| formula | space group | case | theory | remark | result | experimental value |
|---|---|---|---|---|---|---|
| Hf$_2$SnAs$_3$ | P-4m2, #115 | cell parameters taken from Hf$_2$GeAs$_3$ | DFT-r2SCAN | - | mean density of states in a window of roughly ±0.2 eV centred on E$_F$ 0.240 states/eV per atom; isotropically averaged Drude plasma energy 4.206 eV; ħω_p,ab 4.937 eV; ω$_p$ ∥ c 2.080 eV; direction-averaged resistivity scaling figure of merit (ρ$_{0λ}$) 22.40 10⁻¹⁶ Ω m²; basal-plane ρλ 17.73 10⁻¹⁶ Ω m² | - |
| Co$_3$Si | Pm-3m, #221 | - | SevenNet-l3i5 (machine-learned potential) | - | lowest optical-branch frequency at the BZ center (negative for an imaginary mode) 160.7 cm^-1 | - |
| MgBiSbF$_8$ | Cm, #8 | - | PET-MAD-S 1.6+D3(BJ) (machine-learned potential) | - | arithmetic mean of the Voigt and Reuss shear moduli 24.30 GPa; Hill-averaged Young's modulus 64.17 GPa; highest Gamma-point phonon wavenumber of the calculated cell 536.3 cm^-1; Poisson's ratio from the Hill-averaged bulk and shear moduli 0.320 | - |
| In$_2$Ga$_4$PAs$_5$ | Pmm2, #25 | ε = -3.6% along [001], all other strain components zero | DFT-HSE06 | without LO-TO splitting | top zone-centre optical mode 379 cm^-1 | - |
| CaIn$_2$O$_4$ | Fd-3m, #227 | -3.6% biaxial (001) strain at constant perpendicular cell length | DD-RSH-CAM | - | calculated lowest direct bandgap 5.436 eV | unstrained CaIn2O4 (orthorhombic, Pnma): band gap 3.88 eV (powder, diffuse reflectance) |
| LaNbO$_4$ | P2/c, #13 | - | DFT-r2SCAN | - | lattice parameter a 5.302 Å; b 5.713 Å; cell length c 5.494 Å; density 5.935 g/cm3; average distance from each atom to its closest neighbor 1.995 Å; cell angle beta (conventional cell) 95.84 ° | LaNbO4 (monoclinic, C2/c): density 5.906 g/cm³ (powder, X-ray density, XRD unit cell) |
| YSF | Pnma | -3% biaxial strain in the (001) plane | DFT-PBEsol | without LO-TO splitting | top zone-centre optical mode 457 cm^-1 | - |
| Cd$_4$S$_2$SeTe | P4mm, #99 | - | DFT (LDA) | - | formation energy -0.43 eV atom⁻¹ | - |
| V2PtSi2 | Immm | on the lattice of V2NiSi2 | DFT-r2SCAN | - | lowest optical-branch frequency at the BZ center (negative for an imaginary mode) 105.4 cm^-1 | - |
| VCu$_3$ | Fm-3m, #225 | - | DFT-r2SCAN | without LO-TO splitting | top zone-centre optical mode 265 cm^-1 | - |
| Mo$_2$CoB$_2$ | Immm, #71 | - | BEEF-vdW | - | mean atomic volume 10.3 Å^3/atom | - |
| SrLaPd2Sb2 | P-3m1 | - | DFT-HSE06 | - | mean density of states in a window of roughly ±0.2 eV centred on E$_F$ 0.248 states/eV per atom; arithmetic mean of the Voigt and Reuss shear moduli 28.46 GPa; Hill-averaged Young's modulus 75.06 GPa; C$_{11}$ 134.3 GPa; C$_{12}$ 88.54 GPa; C$_{13}$ 32.78 GPa | - |
| HfSn$_2$S$_6$ | R-3, #148 | under 0.5 GPa pressure | rVV10 | without LO-TO splitting | top zone-centre optical mode 314 cm^-1 | - |
| TaMo$_3$C$_2$N$_2$ | P3m1, #156 | - | PET-OMAD-S (machine-learned potential) | - | formation energy -0.44 eV atom⁻¹ | - |
| Cu3Au-type VIr$_3$ | - | - | TM | - | mean density of states in a window of roughly ±0.2 eV centred on E$_F$ 0.519 states/eV per atom; average electron speed at the Fermi level 4.865 10⁵ m/s | - |
| TaCuPtPd | I-4m2, #119 | - | DFT-PBEsol | - | mean density of states in a window of roughly ±0.2 eV centred on E$_F$ 0.879 states/eV per atom; average electron speed at the Fermi level 2.388 10⁵ m/s; arithmetic mean of the Voigt and Reuss shear moduli 65.99 GPa; Hill-averaged Young's modulus 181.4 GPa; C$_{11}$ 295.6 GPa; C$_{12}$ 221.4 GPa | - |
| Be$_2$CdZn$_3$Te$_6$ | P3m1, #156 | +3% shear deformation between [1-100] and [11-20] | DD-PBE0+SOC | - | calculated lowest direct bandgap 1.801 eV | - |
| GdTaO4 | P2/c | -1% biaxial strain in the (001) plane | PET-OMat-S (machine-learned potential) | - | lowest optical-branch frequency at the BZ center (negative for an imaginary mode) 102.0 cm^-1 | - |
| ordered Hf$_{0.5}$Ti$_{0.5}$Se$_2$ | P2/m, #10 | - | r²SCAN+D3(BJ)+SOC | - | mean density of states in a window of roughly ±0.2 eV centred on E$_F$ 0.118 states/eV per atom | - |
| Ba$_2$Ca$_2$SiGeS$_8$ | Pm, #6 | - | rev-vdW-DF2 | - | calculated electronic band gap 2.38 eV | - |
| NaIrF6 | R-3 | +1.5% uniaxial strain along [1-100] | DFT-r2SCAN | doubtful: two programs disagree under PBEsol | cell length c 14.82 Å | unstrained NaIrF6 (R-3): a = 5.37, c = 14.7 Å (powder XRD) |
| In$_2$Sb$_2$S$_3$Se$_3$ | R3m, #160 | +2% biaxial (0001) strain at constant perpendicular cell length | r²SCAN+D3(BJ) | without LO-TO splitting | top zone-centre optical mode 262 cm^-1 | - |
| SrMgTl2 | Fm-3m | - | DFT-PBEsol | - | mean atomic volume 27.5 Å^3/atom | - |
| MgAl2B2O7 | R32 | - | DFT-PBEsol | - | K$_0$ 114 GPa | - |